With optB88-vdW, we obtain for α-MnAs (P63/mmc) a computed bandgap of 0.00 eV. In the lab, it shows a band gap of 0 eV (metallic, no gap). Calculations on YSc2AlN4 (Cm) (+1.5% biaxial strain in the (100) plane) with PBEsol yield a volume of 11.7 Å3/atom. Calculations on body-centered cubic iridium with MEAM (force field) yield an energy relative to fcc of 330.9 meV per atom. With vdW-DF, we obtain for C15 MgZn2 (Fd-3m) a ΔEf of -0.15 eV per atom. In the lab, MgZn2 (ε) shows a formation enthalpy of -32.7 kJ/mol, or -0.113 eV/atom. With PET-OMAD-S (machine-learned potential), we obtain for orthorhombic Pd2GeSi (Pmc21, orthorhombic) (biaxial ε∥ = -3%, (001) plane) an E_strain of 16.38 meV per atom and a mean biaxial stress (tension positive) of -5.960 GPa. Calculations on orthorhombic Al3PAs2 (Imm2, orthorhombic) with PET-OMAD-S (machine-learned potential) (remark: without LO-TO splitting) yield a highest phonon wavenumber at q = 0 (without LO–TO splitting) of 413 cm-1. With PBE, we obtain for trigonal HgCd5S3Te3 (P3m1, trigonal) (biaxial ε∥ = +2%, (11-20) plane) an E_strain of 4.286 meV per atom and a mean biaxial stress (tension positive) of 1.252 GPa. With PBE+D3(BJ), we obtain for CdI2-type MgI2 (P-3m1) (remark: without LO-TO splitting) a highest phonon wavenumber at q = 0 (without LO–TO splitting) of 267 cm-1. With PET-MAD-S 1.6 (machine-learned potential), we obtain for cubic Ga6InAlSb8 (F-43m, cubic) (under 1 GPa pressure) a volume of 29.2 Å3/atom. Calculations on orthorhombic GaB2As2P (Amm2, orthorhombic) with rVV10 yield a ΔEf of 0.33 eV per atom. Calculations on monoclinic Nb2As3 (C2/m, monoclinic) (same cell size and shape as W2As3) with PBEsol (remark: doubtful: the average over energy may be far from the value at the Fermi level itself, and can even change the other way) yield a DOS near EF (about ±0.2 eV) of 0.435 states/eV per atom. With AM05, we obtain for orthorhombic lithium tantalate (Cmcm, orthorhombic) a volume of 14.2 Å3/atom. In the lab, LiTaO3 (R3c) shows a volume of 10.57 Å³/atom (293 K, diffraction). With r2SCAN, we obtain for h-BN (P63/mmc) (+2% uniaxial strain along [11-20]) (remark: doubtful) a hole conductivity effective mass (directional harmonic mean) of 1.101 m₀. Calculations on trigonal MoW3SSe7 (P3m1, trigonal) (biaxial ε∥ = -1%, (0001) plane) with optB88-vdW yield a hole conductivity effective mass (directional harmonic mean) of 1.107 m₀. With r2SCAN, we obtain for monoclinic silver telluride (biaxial ε∥ = +1.5%, (001) plane) a volume of 23.4 Å3/atom. Experimentally, unstrained Ag2Te (P21/c) has a volume of 22.58 Å³/atom (295 K, diffraction). With PBE, we obtain for orthorhombic NbZrHf2N4 (Pmm2, orthorhombic) a ΔEf of -1.58 eV per atom.